Calculated properties

Within r2SCAN meta-GGA, trigonal CaAg₂S₂ (P3̄m1) (at p = 5 GPa) is found to have a volume of 19.4 Å³ per atom.
HfW2S8 (P-3m1) was studied in HSE06+D3 (remark: doubtful: it relaxed to a cell whose proportions differ from the given one's by over 8%), where its calculated band gap equals 1.46 eV.
Within DFT (PBEsol), tetragonal HfPdFeGa (I4̄m2) (+3.6% [001]/[110] shear strain) is found to have a density of states within about 0.4 eV of the Fermi level of 0.587 states/eV per atom, a largest spin moment on one atom of 1.367 μB, an energy relative to the unstrained cell of 4.538 meV/atom and a shear stress of 2.733 GPa.
tetragonal Bi₂O₂Se (bismuth oxyselenide) (I4/mmm) (+1.5% strain along the [100] axis, no transverse cell relaxation) was studied in r2SCAN0, where its calculated smallest direct gap equals 2.931 eV, its energy relative to the unstrained cell equals 2.260 meV/atom and its uniaxial stress, positive in tension equals 2.642 GPa.
orthorhombic V₆WFe (Amm2) (+0.5% isotropic strain within the (001) plane) was studied in DFT (PBEsol), where its density of states within about 0.2 eV of the Fermi level equals 1.063 states/eV per atom, its energy relative to the unstrained cell equals 0.507 meV/atom and its mean in-plane stress, positive in tension equals 1.331 GPa.
Within r2SCAN+D3(BJ), triclinic C₁₀H₇F₂N₃O (P1̄) (at p = 1 GPa) is found to have a calculated band gap of 3.32 eV.
Within r2SCAN meta-GGA, BaSrTl2I6 (R3) (+1.5% uniaxial strain along [0001]) is found to have a hole mass (harmonic mean over directions) of 0.967 m_e, a median energy of the optical transitions of 6.237 eV, an energy relative to the unstrained cell of 0.191 meV/atom and a uniaxial stress, positive in tension of 0.096 GPa.
Within DFT (PBEsol), Nb2MoSe8 (C2/m) is found to have an energy of formation of -0.21 eV per atom.
Within DFT (PBEsol), tetragonal Cs₃TaO₄ (I4̄2m) is found to have an elastic constant C13 of 25.17 GPa, an elastic constant C33 of 37.02 GPa, an elastic constant C44 of 8.52 GPa, a Poisson's ratio (Hill average) of 0.383, a longitudinal speed of sound in a polycrystal of 2.796 km/s and a transverse speed of sound in a polycrystal of 1.218 km/s.
Within HSE06 hybrid DFT, orthorhombic K₂ZnSe₂ (Ibam) is found to have a calculated band gap of 3.14 eV. Experimentally, it has a band gap of 3.4 eV (powder, diffuse reflectance).
CrW2CN2 (I4/mmm) was studied in DFT (PBEsol), where its lowest optical phonon at the zone centre (negative if imaginary) equals -77.54 cm⁻¹.
Within SOGGA, Mg2TiVIr2Zn2 (P-4m2) is found to have an energy of formation of -0.30 eV per atom.
monoclinic C₇H₃IN₄ (P2₁) (at p = 1.5 GPa) was studied in rVV10, where its mean electron mass equals 4.01 electron masses.
tetragonal SbSeO (I4/mmm) was studied in PBEsol+D3(BJ), where its volume equals 18.2 Å³ per atom.
Within DFT (PBEsol), rhombohedral Ga₄BP₅ (R3m) (remark: without LO-TO splitting) is found to have a top optical phonon of 717 cm⁻¹.
triclinic CaGe₂O₅ (-0.75% isotropic strain within the (001) plane) was studied in HSE06 hybrid DFT, where its longest distance from O to its first shell of neighbours equals 1.951 Å and its strain normal to the (001) plane equals 0.466 %.
CaPdP (P63/mmc) (+2% biaxial strain in the (10-10) plane, other dimensions held) was studied in SCAN, where its density of states within about 0.2 eV of the Fermi level equals 0.572 states/eV per atom.
Within r2SCAN meta-GGA, Ca2Rh3Zn (R-3m) (+1% uniaxial strain along [0001]) is found to have a volume of 17.8 Å³ per atom.
Within r2SCAN+SOC, monoclinic FePd₂Ni (P2/m) (at p = 4 GPa) is found to have a net moment of 1.14 μB per atom.
tetragonal CdHgZn₂S₄ (I4̄2m) ([001] axis strained uniaxially by -1%) was studied in Stillinger-Weber (force field), where its volume equals 22.2 Å³ per atom.
Within PBEsol+SOC, trigonal LaRuSbO₆ (P312) is found to have a largest spin moment on one atom of 1.427 μB and a largest orbital moment on one atom, in size of 0.037 μB.
cubic CoAsS (cobalt arsenic sulfide) (P2₁3) was studied in revTPSS, where its calculated smallest direct gap equals 1.224 eV.
rhombohedral LaCuO₃ (R3̄c) (-0.5% isotropic strain within the (0001) plane) was studied in r2SCAN meta-GGA, where its lattice constant a equals 5.466 Å, its lattice constant c equals 13.23 Å, its density equals 7.292 g/cm³, its mean distance to the nearest neighbour equals 2.048 Å, its shortest distance from La to its first shell of neighbours equals 2.472 Å and its longest distance from La to its first shell of neighbours equals 2.724 Å. In experiments on unstrained LaCuO3 (R-3c), a = 5.499, c = 13.217 Å (diffraction).
YScTi2V2Ir4 (C222) was studied in DFT (PBEsol), where its calculated band gap equals 0.00 eV.